{"compound": "BaZn2As2", "space_group": "Pnma, No. 62", "method": "HSE06+D3", "heat of formation [eV/atom]": -0.85}
{"compound": "Zr5AlSn2", "space_group": "I4/mcm, No. 140", "method": "DFT (PBEsol)", "heat of formation [eV/atom]": -0.58}
{"compound": "Sc3Ni2", "space_group": "R-3, No. 148", "method": "r²SCAN+rVV10", "heat of formation [eV/atom]": -0.34}
{"compound": "TaCo4Ga3", "space_group": "I4/mmm, No. 139", "method": "r2SCAN meta-GGA", "heat of formation [eV/atom]": -0.27}
{"compound": "Bi2MnSe4", "space_group": "C2/m, No. 12", "method": "r²SCAN+rVV10", "heat of formation [eV/atom]": -0.58}
{"compound": "HfZr5Si4", "space_group": "P4/m, No. 83", "method": "r2SCAN meta-GGA", "heat of formation [eV/atom]": -0.92}
{"compound": "orthorhombic CaTiO3", "space_group": "Pnma", "method": "PBE0", "heat of formation [eV/atom]": -3.30, "observed": "formation enthalpy -397 kcal/mol, or -3.44 eV/atom (perovskite, 298 K)"}
{"compound": "TaSi2", "space_group": "I4/mmm, No. 139", "method": "r2SCAN meta-GGA", "heat of formation [eV/atom]": -0.38, "observed": "TaSi2 (C40, P6222): formation enthalpy -27.7 kcal/mol (298 K)"}
{"compound": "CaSnF4", "space_group": "P4/mmm, No. 123", "method": "r2SCAN meta-GGA", "heat of formation [eV/atom]": -3.24}
{"compound": "ScNi2Al", "space_group": "Fm-3m, No. 225", "method": "r2SCAN meta-GGA", "heat of formation [eV/atom]": -0.62}
{"compound": "Cu2ZnGeSe2S2", "space_group": "C2, No. 5", "method": "r2SCAN meta-GGA", "heat of formation [eV/atom]": -0.49}
{"compound": "Ca8PdAu4", "space_group": "R-3m", "method": "r2SCAN meta-GGA", "heat of formation [eV/atom]": -0.57}
{"compound": "Sc6Ni2Al", "space_group": "Immm, No. 71", "method": "r2SCAN meta-GGA", "heat of formation [eV/atom]": -0.37}
{"compound": "Mg4Nb2O9", "space_group": "P-3c1", "method": "r²SCAN+rVV10", "heat of formation [eV/atom]": -3.05, "observed": "formation enthalpy -4424 kJ/mol, or -3.057 eV/atom (powder, DSC heat of reaction of MgO with Nb2O5)"}
{"compound": "MgAu2Ga2", "space_group": "P-3m1, No. 164", "method": "r²SCAN+rVV10", "heat of formation [eV/atom]": -0.32}
{"compound": "β-RuP4", "space_group": "P-1", "method": "r2SCAN meta-GGA", "heat of formation [eV/atom]": -0.53}
{"compound": "In2Si2O7", "space_group": "C2/m", "method": "r2SCAN meta-GGA", "heat of formation [eV/atom]": -2.51}
{"compound": "V3C", "space_group": "C2221, No. 20", "method": "r2SCAN meta-GGA", "heat of formation [eV/atom]": -0.35}
{"compound": "Ba2Hf7O16", "space_group": "R-3", "method": "PBE0", "heat of formation [eV/atom]": -3.54}
{"compound": "Ge3Te4", "space_group": "Pna21, No. 33", "method": "HSEsol", "heat of formation [eV/atom]": -0.01}
{"compound": "SrZrP2", "space_group": "R-3m, No. 166", "method": "HSEsol", "heat of formation [eV/atom]": -1.39}
{"compound": "MnCo3Si4", "space_group": "R3, No. 146", "method": "r2SCAN meta-GGA", "heat of formation [eV/atom]": -0.41}
{"compound": "Ag2CdGeTe2Se2", "space_group": "C2, No. 5", "method": "r2SCAN meta-GGA", "heat of formation [eV/atom]": -0.29}
{"compound": "Ba2RhAu", "space_group": "Amm2, No. 38", "method": "r²SCAN+rVV10", "heat of formation [eV/atom]": -0.44}
{"compound": "β-Ge3N4", "space_group": "P63/m, No. 176", "method": "r2SCAN meta-GGA", "heat of formation [eV/atom]": -0.16, "observed": "Ge3N4 (phase not stated): formation enthalpy -0.09664 eV/atom (298 K)"}
{"compound": "NbPd2", "space_group": "Immm, No. 71", "method": "r2SCAN meta-GGA", "heat of formation [eV/atom]": -0.44}
{"compound": "Cs6PbF8", "space_group": "R-3, No. 148", "method": "PBE0", "heat of formation [eV/atom]": -2.63}
{"compound": "Pb3As2", "space_group": "R-3m, No. 166", "method": "optB86b-vdW", "heat of formation [eV/atom]": -0.03}
{"compound": "K3Sc(BO3)2", "space_group": "Pnnm, No. 58", "method": "r²SCAN0", "heat of formation [eV/atom]": -2.70}
{"compound": "Nd2Y", "space_group": "R-3m, No. 166", "method": "r2SCAN meta-GGA", "heat of formation [eV/atom]": 0.02}
{"compound": "Mg3UN4", "space_group": "I4/mmm, No. 139", "method": "r2SCAN meta-GGA", "heat of formation [eV/atom]": -1.31}
{"compound": "Ba2Sc2O5", "space_group": "Ima2, No. 46", "method": "r2SCAN meta-GGA", "heat of formation [eV/atom]": -3.41}